When tetragonal TiHfSi in I4/mmm, #139 is calculated with r²SCAN, the volume per atom is 17.1 Å^3/atom.

When orthorhombic Al<sub>2</sub>InAs<sub>3</sub> in Imm2, #44 (at 1 GPa) is calculated with PBEsol, the volume per atom is 24.2 Å^3/atom.

We ran r²SCAN on Pt6SiGe3 in C2/m (+0.8% uniaxial strain along [100]) and found that its volume per atom is 15.9 Å^3/atom.

We ran SevenNet-0 (machine-learned potential) on triclinic Ag<sub>2</sub>AcBSe<sub>3</sub>S in P1, #1 and found that its volume per atom is 22.7 Å^3/atom.

When rhombohedral GaMg in R-3m, #166 is calculated with PBEsol+SOC, the volume per atom is 18.9 Å^3/atom. Measurements on GaMg (I41/a) find a volume of 19.16 Å³/atom (diffraction).

We ran rigid-ion Morse (force field) on Al<sub>2</sub>ZnO<sub>4</sub> spinel in Fd-3m, #227 (-2.25% uniaxial strain along [111]) and found that its volume per atom is 9.2 Å^3/atom. In the lab, unstrained Al2ZnO4 (Fd-3m) shows a volume of 9.44 Å³/atom (diffraction).

We ran SCAN0 on rhombohedral Al<sub>4</sub>PAsSb<sub>2</sub> in R3m, #160 and found that its volume per atom is 24.9 Å^3/atom.

We ran vdW-DF2 on trigonal SnTaHfSe<sub>6</sub> in P3m1, #156 and found that its volume per atom is 27.8 Å^3/atom.

We ran PBEsol on Sn5GeSi4C2 in Cm (-2% biaxial strain in the (001) plane) and found that its volume per atom is 20.9 Å^3/atom.

When Cs2PoI6 in I4/m (+1.5% biaxial strain in the (001) plane) is calculated with PBEsol, the volume per atom is 45.1 Å^3/atom. When unstrained Cs2PoI6 (Fm-3m) is measured, the volume is 45.52 Å³/atom (diffraction).

When rhombohedral TeO<sub>3</sub> in R-3c, #167 (-2% biaxial strain in the (0001) plane) is calculated with r²SCAN, the volume per atom is 11.2 Å^3/atom. As measured, unstrained TeO3 (R-3c) has a volume of 11.27 Å³/atom (diffraction).

We ran PET-MAD-S 1.6 (machine-learned potential) on orthorhombic Cu<sub>2</sub>ZnMg<sub>3</sub>Sr<sub>6</sub> in Cmmm, #65 and found that its volume per atom is 32.0 Å^3/atom.